Calculated properties

GGA-PBE predicts that NiPdSi₂ [Pmn2₁] (biaxial ε_∥ = -1%, (100) plane) has a longest distance from Ni to its first shell of neighbours of 2.810 Å and a strain normal to the (100) plane of 1.319 %.
AM05 predicts that VNbC₂ [P4/mmm] has a density of states within about 0.2 eV of the Fermi level of 0.501 states/eV per atom and a mean Fermi velocity of 5.212 10⁵ m/s.
revPBE gives ordered Mg₀.₅Cd₀.₅Te [P-4m2] (in the unit cell of MgMnTe₂) a calculated band gap of 1.70 eV.
GGA-PBEsol predicts that NiCoFe₂B₄ [Pm] (biaxial ε_∥ = -0.5%, (100) plane) has a density of states within about 0.2 eV of the Fermi level of 0.508 states/eV per atom, a spin polarisation near the Fermi level of -58.76 %, a largest spin moment on one atom of 0.695 μB, an energy relative to the unstrained cell of 0.574 meV/atom and a mean in-plane stress, positive in tension of -2.599 GPa.
DFT-LDA predicts that NiPtSi₂ [Pmn2₁] has a longest distance from Si to its first shell of neighbours of 2.731 Å.
GFN1-xTB (tight binding) gives SbB7N8 [Amm2] a lowest optical phonon at the zone centre (negative if imaginary) of -596.5 cm⁻¹.
GGA-PBE gives RhPtCu6 [P-6m2] (+2% biaxial strain in the (10-10) plane) a lattice constant c of 4.359 Å, a density of 10.78 g/cm³, a mean distance to the nearest neighbour of 2.592 Å, a shortest distance from Cu to its first shell of neighbours of 2.587 Å, a longest distance from Cu to its first shell of neighbours of 2.797 Å and a strain normal to the (10-10) plane of -2.455 %.
TPSS predicts that L12 AgCu₃ has a volume of 12.9 Å³/atom.
GGA-PBE predicts that Al₂InYO₆ [R32] (biaxial ε_∥ = -1%, (0001) plane) has a volume of 10.2 Å³/atom.
r2SCAN+D4 predicts that rock-salt GaN [Fm-3m] has an energy relative to the wurtzite structure of 453.1 meV/atom.
GGA-PBEsol gives TiPtSi2 [Pmn21] a density of states within about 0.2 eV of the Fermi level of 0.429 states/eV per atom.
GW (G0W0@PBE) gives wurtzite ZnS [P6₃mc] a calculated band gap of 3.18 eV. In experiments on ZnS (P63mc), the band gap is 3.87 eV.
GGA-PBEsol predicts that AgLiH₂ [R-3m] has a formation energy of -0.14 eV/atom.
GGA-PBEsol predicts that In₂O₃ [P-3m1] (remark: doubtful) has a mean electronic relative permittivity of 6.300 and a long-wavelength refractive index (mean over directions) of 2.510. Measurements on In2O3 (Ia-3) find an electronic permittivity of 3.95 and a refractive index of 2.05 (298 K, at photon energy near the band gap).
WC gives WMoN [Imma] (+3% shear strain between [100] and [001]) a density of states within about 0.2 eV of the Fermi level of 0.502 states/eV per atom.
DFT-LDA gives ZnSnO2 [P4mm] a formation energy of -1.35 eV/atom.
GGA-PBEsol predicts that AlSc₃B₂N₆ [Cm] (remark: doubtful) has a hole mass (harmonic mean over directions) of 1.643 m_e.
r2SCAN meta-GGA predicts that a sheet of WSeTe (biaxial strain ε_∥ = +2.4%) has an energy relative to the unstrained cell of 15.52 meV/atom and a mean in-plane stress, positive in tension of 2.908 N/m.
GGA-PBE gives a sheet of H₃OF an ionization energy of 8.83 eV.
PET-OMAD-S (machine-learned potential) predicts that Ag₂Sc [I4/mmm] has a volume of 18.0 Å³/atom.
GGA-PBEsol predicts that a sheet of MgBr₂ has a calculated smallest direct gap of 4.436 eV.
PET-OMAD-S (machine-learned potential) gives Ga₂La [P6/mmm] a formation energy of -0.64 eV/atom. As measured, it has a formation enthalpy of -208 kJ/mol, or -0.717 eV per atom (give or take 0.025, by direct synthesis calorimetry).
PW91 predicts that Co [Fm-3m] has a density of states within about 0.2 eV of the Fermi level of 1.187 states/eV per atom, a mean Fermi velocity of 3.703 10⁵ m/s, a spin polarisation near the Fermi level of -73.98 % and a largest spin moment on one atom of 1.714 μB. Experimentally, Co (cubic close-packed (fcc), nanocrystalline, Fm-3m) has an ordered moment of 1.8 μB (film, 21.6 nm, for Co, 300 K, SQUID magnetometry).
MACE-MPA-0 (machine-learned potential) gives AuPd [Pm-3m] (remark: without LO-TO splitting) a highest zone-center phonon frequency of 152 cm-1.